Computed values

DFT (PBEsol) predicts that Mg12Ag2AlGa in Cmmm (+0.5% biaxial strain in the (001) plane) has a volume per atom of 20.5 Å^3/atom. rMS-RPBEl gives trigonal Ta3MoN2 in P3m1, #156 (-3% biaxial strain in the (0001) plane) a DOS within ~0.2 eV of E_F of 0.467 states/eV per atom, an energy difference ΔE with respect to the unstrained lattice of 19.00 meV atom⁻¹ and a ⟨σ_∥⟩ (tension positive) of -8.075 GPa. PBEsol+D3 predicts that rhombohedral As2S2Se in R3m, #160 (+1% biaxial strain in the (0001) plane) has an electron band mass of 0.18 mₑ. DFT (r2SCAN) gives orthorhombic TaIr3 in Pmmn, #59 an enthalpy of formation of -0.63 eV/atom. DFT (PBEsol) predicts that monoclinic C12H30I4N2 in C2/m, #12 has a static dielectric constant ε_0 of 7.6. hybrid DFT (HSE06) predicts that rhombohedral CoPtGeSi3 in R3m, #160 has a compression modulus of 169 GPa. r2SCAN-L gives rhombohedral Ge13C3 in R3m, #160 (remark: doubtful: it includes the strain energy of another functional's geometry) an enthalpy of formation of 0.43 eV/atom. vdW-DF-C09 gives MgPb2Sn2Te5 in R3m an enthalpy of formation of -0.46 eV/atom. DFT (r2SCAN) gives MnP-type PdSn (-1.6% uniaxial strain along [010]) a DOS within ~0.2 eV of E_F of 0.228 states/eV per atom, an energy difference ΔE with respect to the unstrained lattice of 0.626 meV atom⁻¹ and a σ (uniaxial, tension positive) of -0.546 GPa. GAM predicts that orthorhombic PbNb2O6 in Pmma, #51 has a strong-absorption edge at α = 10 × 10⁴ cm⁻¹ of 2.701 eV, a reflectance at 589 nm of 23.97 %, a real refractive index (589 nm) of 2.918, an extinction coefficient at 589 nm of 0.000, a real refractive index (193 nm) of 1.674 and an extinction coefficient at 193 nm of 1.094. In experiments on PbNb2O6 (phase not stated), the refractive index is 2.6 (at 671 nm, greatest principal value). r2SCAN+rVV10 predicts that triclinic C22H24S2 in P-1, #2 (remark: doubtful: the result may owe much to the strain of another method's geometry) has a hole effective mass m_h* harmonically averaged over directions of 4.087 mₑ. hybrid DFT (HSE06) predicts that trigonal LaLiCdAs2 in P3m1, #156 (+0.75% biaxial strain in the (0001) plane) has a calculated band gap of 1.34 eV. DFT (PBEsol) gives orthorhombic PbMg3SeTe3 in Pmm2, #25 a volume per atom of 34.5 Å^3/atom. EAM (force field) predicts that TaTi5Fe4Cu2 in I4/mmm has a lowest zone-center optical phonon frequency (negative if imaginary) of 93.91 cm⁻¹. mBEEF gives monoclinic CsRbLiSb in P21/m, #11 an electron band mass of 0.24 mₑ. r2SCAN+rVV10 predicts that hexagonal ordered Ge0.75Si0.25C in P-6m2, #187 (-1% uniaxial strain along [11-20]) has a hole effective mass m_h* harmonically averaged over directions of 0.668 mₑ, an energy difference ΔE with respect to the unstrained lattice of 2.149 meV atom⁻¹ and a σ (uniaxial, tension positive) of -4.478 GPa. MACE-MPA-0+D3(BJ) (machine-learned potential) gives triclinic Li4H16Sb3PC4O12 in P1, #1 a volume per atom of 11.7 Å^3/atom. DFT (PBEsol) gives FePt2Mn in Pmmm (remark: not the ground state) an enthalpy of formation of -0.20 eV/atom. hybrid DFT (HSE06) gives Co2Au5Si in Pbam a DOS within ~0.4 eV of E_F of 0.307 states/eV per atom, a spin polarisation near the Fermi level of -24.56 % and a maximum local spin moment of 1.863 Bohr magnetons. PET-OMat-S+D3(BJ) (machine-learned potential) predicts that trigonal ordered HfSnS2.5Se1.5 in P3m1, #156 has a compression modulus of 40 GPa. mBEEF gives rhombohedral TaSeS in R3m, #160 (R3m order with 30% unlike pairs) (remark: doubtful: it includes the strain energy of another functional's geometry) an energy measured from that of the R3m ordering with an unlike-pair fraction of 15% of -0.785 meV atom⁻¹. MACE-MPA-0 (machine-learned potential) gives tetragonal MnFe4Co2Pd in P4/mmm, #123 a volume per atom of 12.3 Å^3/atom. AM05 predicts that monoclinic Si5S6 in C2/m, #12 (-1.6% uniaxial strain along [100]) has a DOS within ~0.4 eV of E_F of 0.294 states/eV per atom. HSE06+D3(BJ) predicts that α-As (at 2 GPa) has a volume per atom of 19.5 Å^3/atom. Experimentally, As (R-3m) at ambient pressure has a volume of 21.30 Å³/atom (4 K, diffraction). DFT (r2SCAN) predicts that rhombohedral Ca4CdSn2 in R-3m, #166 (at 6 GPa) has a volume strain ε_V of -12.50 %. DFT (PBEsol) gives trigonal Sr6Pt2Au in P-31m, #162 (+2.4% biaxial strain in the (0001) plane) (remark: doubtful: the k-mesh, or the interpolation on it, may be too coarse) a DOS within ~0.2 eV of E_F of 0.531 states/eV per atom. r2SCAN+rVV10 gives orthorhombic Si2CN4 in Aea2, #41 (-1% uniaxial strain along [010]) (remark: doubtful) a hole effective mass m_h* harmonically averaged over directions of 2.091 mₑ. DFT (PBEsol) gives tetragonal Rh2CoPb in I4/mmm, #139 (+4.5% shear strain between [001] and [100]) a DOS within ~0.2 eV of E_F of 1.109 states/eV per atom, an average electron speed at the Fermi level of 2.485 10⁵ m/s, a spin polarisation near the Fermi level of -54.79 %, a maximum local spin moment of 1.758 Bohr magnetons, an energy difference ΔE with respect to the unstrained lattice of 8.350 meV atom⁻¹ and a stress in shear of 3.967 GPa. DD-RSH-CAM gives monoclinic LiH3NI in P21, #4 a calculated smallest direct gap of 6.714 eV. MACE-MPA-0 (machine-learned potential) gives trigonal Ir2Ga2Ge in P-3m1, #164 (remark: doubtful: it relaxed to a cell whose proportions differ from the given one's by over 8%) an enthalpy of formation of -0.35 eV/atom. PET-MAD-S 1.6+D3(BJ) (machine-learned potential) predicts that rhombohedral B2AsBi in R3m, #160 (+2% uniaxial strain along [11-20], other dimensions held) has an energy difference ΔE with respect to the unstrained lattice of 4.447 meV atom⁻¹ and a σ (uniaxial, tension positive) of 4.179 GPa. BEEF-vdW gives trigonal AgPtB in P-3m1, #164 (-3% uniaxial strain along [11-20]) a calculated band gap of 0.00 eV.